MACE-MPA-0 (machine-learned potential) predicts that Cd1 Mn1 Se1 Te1 [P3m1] (remark: without LO-TO splitting) has an ω_max(Γ) of 204 cm-1.
rev-vdW-DF2 gives HfMoPb2S4 [P-6m2] (+4.5% uniaxial strain along [1-100]) an average lateral strain of -1.148 %.
PBE+D3 predicts that ordered Ge0.75Si0.25O2 [R-3] (biaxial ε∥ = +1.2%, (0001) plane) has a calculated energy gap of 1.49 eV.
r²SCAN gives C7 Nb1 Si6 [R3m] (biaxial ε∥ = +1%, (0001) plane) a strain along the (0001) plane normal of -0.283 %.
PBEsol gives matlockite-type BaFBr [P4/nmm] (+1.2% uniaxial strain along [110]) a static relative permittivity of 9.3.
PBE predicts that Pb2SnTiO6 [P4/mmm] has an average volume per atom of 13.2 Å3/atom.
WC predicts that Bi2 S2 Te1 [I4_1md] has a calculated minimum direct energy gap of 1.315 eV.
PBE+D3(BJ) predicts that Cr1 S4 V1 [P2/m] (biaxial ε∥ = -2%, (001) plane) has a calculated energy gap of 0.00 eV.
PBEsol predicts that MgZrCSe [P3m1] has an E_f of -0.16 eV atom⁻¹.
LAK gives Fe1 Mn2 Ni1 [P4/mmm] a DOS within ~0.2 eV of EF of 0.552 states/eV per atom, a degree of spin polarisation around EF of -59.17 % and a maximum site-projected spin moment of 3.761 μ_B.
r²SCAN gives HfTi5C3N3 [Pm] (+3% shear strain between [001] and [010]) a calculated energy gap of 0.00 eV.
HSE06@PBE gives a sheet of Sb2Se3 an EA of 4.07 eV.
LDA predicts that Cd4 S1 Se5 Zn2 [P3m1] (biaxial ε∥ = -1.5%, (0001) plane) has a calculated energy gap of 0.35 eV.
PBE gives dinickel boride (Ni2B) [I4/mcm] a DOS within ~0.2 eV of EF of 0.636 states/eV per atom.
PBE predicts that ScTaO4 [I41md] has a length of lattice vector a of 6.795 angstrom, a cell length c of 6.327 angstrom, a density of 6.591 g/cm³ and a ⟨dNN⟩ of 1.998 angstrom.
WC gives CuGaOSe [R3m] (at 6 GPa) an average volume per atom of 15.4 Å3/atom.
PBE predicts that F4 Pb1 Sr1 [R-3m] (biaxial ε∥ = +2%, (0001) plane) has a strain along the (0001) plane normal of -1.971 %.
PBEsol gives Hf1 O6 Sn2 Zr1 [P4/mmm] (remark: without LO-TO splitting) an ω_max(Γ) of 769 cm-1.
PBEsol predicts that Cd1 Mg1 Se5 Zn3 [R3m] has a density of 4.980 g/cm³, a ⟨dNN⟩ of 2.472 angstrom, a length of lattice vector a of 4.080 angstrom, a cell length c of 50.48 angstrom and an average nearest-neighbor distance at the 4-coordinate Se site of 2.509 angstrom.
PET-OMat-S (machine-learned potential) gives BiSbO4 [I41/a] (at 5 GPa) an average volume per atom of 13.5 Å3/atom. When BiSbO4 (C2/c) at ambient pressure is measured, the volume is 12.86 Å³/atom (293 K, diffraction).
PET-OMAD-S (machine-learned potential) predicts that a sheet of ReSSe has an E_f of -0.36 eV atom⁻¹.
HSE03 predicts that Cd1 Mn1 Te2 [P3m1] (fixed CdZnTe2 cell) has a maximum site-projected spin moment of 4.501 μ_B.
r²SCAN predicts that C1 Ge1 Si2 [P-4m2] has an average volume per atom of 15.1 Å3/atom.
revTPSS gives Ni4MgSi [P-6m2] a DOS within ~0.2 eV of EF of 0.622 states/eV per atom.